Calculated properties

triclinic C4H10O (P1, triclinic), at 6 GPa
functional: r²SCAN+D3(BJ)
remark: without LO-TO splitting
top zone-centre optical mode: 3252 cm-1

4H-GeC (P63mc)
functional: r²SCAN+D3(BJ)-ATM
remark: without LO-TO splitting
top zone-centre optical mode: 791 cm-1

tetragonal MnVZr2Ge2 (P-4m2, tetragonal)
functional: DFT (LDA)
remark: without LO-TO splitting
top zone-centre optical mode: 335 cm-1

rhombohedral PbCdSSe (R3m, rhombohedral), on the lattice of MgPbSSe
functional: DFT-PBEsol
remark: without LO-TO splitting
top zone-centre optical mode: 217 cm-1

tetragonal Ni6GaZr (P4/mmm, tetragonal)
functional: DFT-PBEsol
remark: without LO-TO splitting
top zone-centre optical mode: 270 cm-1

monoclinic Al3ScBN5 (Cm, monoclinic)
functional: PET-OMat-S (machine-learned potential)
remark: without LO-TO splitting
top zone-centre optical mode: 872 cm-1

rhombohedral SrPb4Te5 (R-3m, rhombohedral)
functional: PET-MAD-S 1.6 (machine-learned potential)
remark: without LO-TO splitting
top zone-centre optical mode: 146 cm-1

Nb2Mn3Pt (P63/mmc)
functional: DFT-PBEsol
remark: without LO-TO splitting
top zone-centre optical mode: 314 cm-1

BeCdHgS3 (P3m1)
functional: DFT-PBEsol
remark: without LO-TO splitting
top zone-centre optical mode: 599 cm-1

rhombohedral Zr3Ge2SiN8 (R3m, rhombohedral)
functional: SevenNet-0 (machine-learned potential)
remark: without LO-TO splitting
top zone-centre optical mode: 822 cm-1

rhombohedral ordered In0.5Al0.5Sb (R3m, rhombohedral), +2% biaxial strain in the (0001) plane, other dimensions held
functional: rev-vdW-DF2
remark: without LO-TO splitting
top zone-centre optical mode: 288 cm-1

monoclinic IrHf2Si2 (C2/m, monoclinic)
functional: MACE-MPA-0 (machine-learned potential)
remark: without LO-TO splitting
top zone-centre optical mode: 446 cm-1

BeCu2TiSe4 (I-42m)
functional: PET-OMAD-S (machine-learned potential)
remark: without LO-TO splitting
top zone-centre optical mode: 445 cm-1

SrVF6 (Fm-3m)
functional: PET-OMat-S (machine-learned potential)
remark: without LO-TO splitting
top zone-centre optical mode: 611 cm-1

monoclinic CdAg2SiS2Se2 (C2, monoclinic)
functional: PET-MAD-S 1.6 (machine-learned potential)
remark: without LO-TO splitting
top zone-centre optical mode: 482 cm-1

tetragonal Sb3Se3O2 (I4/mmm, tetragonal)
functional: MACE-MPA-0+D3(BJ) (machine-learned potential)
remark: without LO-TO splitting
top zone-centre optical mode: 346 cm-1

cubic Mn2WNb (Fm-3m, cubic)
functional: DFT-PBEsol
remark: without LO-TO splitting
top zone-centre optical mode: 249 cm-1

orthorhombic FeCr2 (Fmmm, orthorhombic)
functional: MEAM (force field)
remark: without LO-TO splitting
top zone-centre optical mode: 253 cm-1

tetragonal Ni4TiS4 (I-42m, tetragonal)
functional: DFT-PBEsol
remark: without LO-TO splitting
top zone-centre optical mode: 477 cm-1

monoclinic Pt4Y5 (C2/m, monoclinic)
functional: MACE-MPA-0 (machine-learned potential)
remark: without LO-TO splitting
top zone-centre optical mode: 156 cm-1

cubic MgFeMnV (F-43m, cubic)
functional: MACE-MPA-0 (machine-learned potential)
remark: without LO-TO splitting
top zone-centre optical mode: 330 cm-1

V6WFe (Amm2)
functional: DFT-HSE06
remark: without LO-TO splitting
top zone-centre optical mode: 331 cm-1

HfTaSi4C6 (Cm)
functional: MACE-MPA-0 (machine-learned potential)
remark: without LO-TO splitting
top zone-centre optical mode: 599 cm-1

W4PdGaS8 (F-43m)
functional: GFN1-xTB (tight binding)
remark: without LO-TO splitting
top zone-centre optical mode: 589 cm-1

LaInSeTe (R3m)
functional: BLYP
remark: without LO-TO splitting
top zone-centre optical mode: 136 cm-1

rhombohedral ordered Hg0.5Cd0.5S0.5Te0.5 (R3m, rhombohedral), -1% biaxial strain in the (0001) plane
functional: DFT-PBEsol
remark: without LO-TO splitting
top zone-centre optical mode: 259 cm-1

triclinic MnC18N5H16O4 (P-1, triclinic), +4.5% uniaxial strain along [001], other dimensions held
functional: r²SCAN+rVV10
remark: without LO-TO splitting
top zone-centre optical mode: 3189 cm-1

MgS (P63mc)
functional: DFT-PBEsol
remark: without LO-TO splitting
top zone-centre optical mode: 394 cm-1
observed: MgS (Fm-3m): highest zone-centre phonon 240 cm⁻¹ (infrared spectroscopy)

hexagonal CuNaSe (P6_3/mmc, hexagonal)
functional: DFT-PBEsol
remark: without LO-TO splitting
top zone-centre optical mode: 215 cm-1

rhombohedral NiVLa2O6 (R-3, rhombohedral)
functional: PET-OMat-S (machine-learned potential)
remark: not the ground state; without LO-TO splitting
top zone-centre optical mode: 660 cm-1

Cd6S3SeTe2 (Cm)
functional: Stillinger-Weber (force field)
remark: without LO-TO splitting
top zone-centre optical mode: 361 cm-1

orthorhombic ordered SnS0.25Se0.25Te0.5 (Cmmm, orthorhombic)
functional: PET-OMAD-S (machine-learned potential)
remark: without LO-TO splitting
top zone-centre optical mode: 150 cm-1